DFT results

Cu5Co7 (space group P3m1, no. 156); BLYP; net magnetic moment 0.88 μB/atom
Zr2IrRu3 (space group R-3m, no. 166); r²SCAN; density of states within about 0.2 eV of the Fermi level 1.068 states/eV per atom
CoFCl (space group P21/m, no. 11), uudd state; HSE06; calculated band gap 3.90 eV
WRu4Ag3 (space group I4/mmm, no. 139); r²SCAN; volume 15.1 Å³/atom
C6H4BCl3N2Se (space group C2/m, no. 12), P = 4.5 GPa; rVV10; volume 11.8 Å³/atom; vs measured: C6H4BCl3N2Se (C2/m) at ambient pressure: volume = 14.43 Å³/atom (296 K, diffraction)
Nb4AlN3 (space group P63/mmc, no. 194); r2SCAN+rVV10; density of states within about 0.4 eV of the Fermi level 0.422 states/eV per atom
double perovskite BYNO; PET-OMAD-S (machine-learned potential); volume 14.9 Å³/atom; vs measured: volume = 14.99 Å³/atom (diffraction)
CaMgSi2P4 (space group I-4); LDA; mean electron effective mass 0.30 m_e
IrNi3Ge2Si2 (space group Pm, no. 6), ε_[001] = +1.2%, uniaxial; PET-OMat-S (machine-learned potential); volume 13.6 Å³/atom
Be2Hf (space group P6/mmm, no. 191), ε_[11-20] = +2.25%, uniaxial; PET-MAD-S 1.6 (machine-learned potential); energy relative to the unstrained cell 3.553 meV/atom; uniaxial stress, positive in tension 3.946 GPa
MnFe2Pd2Ni7 (space group Pmm2); vdW-DF (remark: doubtful: it includes the strain energy of another functional's geometry); formation energy -0.04 eV/atom
Pt4Ni3 (space group R3), no spin; BLYP (remark: doubtful: it includes the strain energy of another functional's geometry); energy relative to the ferromagnetic start 101.0 meV per Ni atom
chalcopyrite ZnGeAs2 (space group I-42d), at 0.5 GPa; HSE06; calculated smallest direct gap 1.071 eV; vs measured: ZnGeAs2 (chalcopyrite, I-42d) at ambient pressure: band gap = 1.16 eV
KH2PO3S (space group Cm); PBEsol (remark: without LO-TO splitting); highest zone-center phonon frequency 2271 cm-1
B1 neptunium monosulfide, biaxial ε_∥ = +2.4%, (001) plane; LDA; lowest optical phonon at the zone centre (negative if imaginary) 283.4 cm⁻¹
Au2Cu2SnBi (space group Cmcm); PBEsol; volume 18.7 Å³/atom
Mo4Mn5CrNi2 (space group C2/m, no. 12); PBEsol; bulk modulus 296 GPa
Fe5Ni4Si3 (space group C2/m, no. 12); HSE06; density of states within about 0.4 eV of the Fermi level 0.347 states/eV per atom; spin polarisation near the Fermi level -27.23 %; largest spin moment on one atom 2.980 μB
brookite (titanium dioxide), biaxial ε_∥ = -0.75%, (001) plane; CHGNet 0.3.0 (machine-learned potential); volume 11.0 Å³/atom; vs measured: unstrained TiO2 (Pbca): volume = 10.72 Å³/atom (diffraction)
RuCoCuAl (space group P4mm), +3% shear strain between [001] and [110]; PBEsol; net magnetic moment 0.40 μB/atom
KNaSr2Cl6 (space group R3, no. 146), biaxial ε_∥ = -1.6%, (10-10) plane; PBEsol; mean electron effective mass 0.43 m_e
AgAuNiSn (space group P3m1, no. 156); r²SCAN; formation energy 0.20 eV/atom
Ga3Al2N2P3 (space group Cm); TASK; hole mass (harmonic mean over directions) 0.420 m_e
Hf4Mo3 (space group C2/m, no. 12); PET-OMat-S (machine-learned potential); lowest optical phonon at the zone centre (negative if imaginary) 84.12 cm⁻¹